Simulation summary

According to HSE, Ca2NI [No. 194] has a calculated lowest direct band-gap energy E_dir of 3.543 eV.
According to optB88-vdW, the rubidium sodium magnesium chloride RbNaMgCl4 [No. 107] has a calculated lowest direct band-gap energy E_dir of 4.691 eV.
At the GGA-PBEsol level, the calcium scandium tantalum oxide Ca2ScTaO6 [No. 87] shows a calculated lowest direct band-gap energy E_dir of 3.629 eV.
According to HSEsol, YTeCl [P4/nmm] has a calculated lowest direct band-gap energy E_dir of 1.182 eV.
At the PBEsol+D3 level, the potassium indium oxide KInO2 [No. 164] shows a calculated lowest direct band-gap energy E_dir of 2.391 eV.
In experiments on unstrained Se (P3221), the smallest direct gap is 1.95 eV (at an unstated temperature). At the r²SCAN+D3(BJ) level, gray Se (+1.6% biaxial strain parallel to (11-20), zero out-of-plane strain) shows a calculated lowest direct band-gap energy E_dir of 1.136 eV.
According to HISS+SOC, Ag2HgSiS4 [No. 121] has a calculated lowest direct band-gap energy E_dir of 2.329 eV and a direction-averaged hole mass mh (harmonic mean) of 1.043 mₑ.
According to evGW0@r²SCAN, TiAs2O6H2 [P-3] has a calculated lowest direct band-gap energy E_dir of 5.650 eV.